ordered Hf0.5Zr0.5C(11-20) surface (R-3m, No. 166), 8.3-Å-thick slab by PBE → specific surface energy 3.41 J/m2
vacancy-ordered double perovskite Cs2PtBr6 (Fm-3m) by r2SCAN → V/N 35.0 A^3/atom
alpha-FeNaO2(11-20) surface (R-3m, No. 166), 9.2-Å-thick slab by PBE (remark: not the ground state) → specific surface energy 0.55 J/m2
AlGaInP3(11-20) surface (P3m1, No. 156), 7.9-Å-thick slab by PBEsol → specific surface energy 0.77 J/m2
Heusler Cu2InLu (Fm-3m, No. 225) by PBE → V/N 17.7 A^3/atom; vs observed: volume = 17.24 Å³/atom (diffraction)
ordered Ta0.5Nb0.5C (P-6m2, No. 187) by PBEsol → B0 301 GPa
AlGaIn2Sb4 (P-4m2, No. 115) by r2SCAN → a 4.493 Å, lattice parameter c 12.72 Å
Ge2NbTi(010) surface (Cmmm, No. 65), 7.0-Å-thick slab by PBEsol → work function 4.04 eV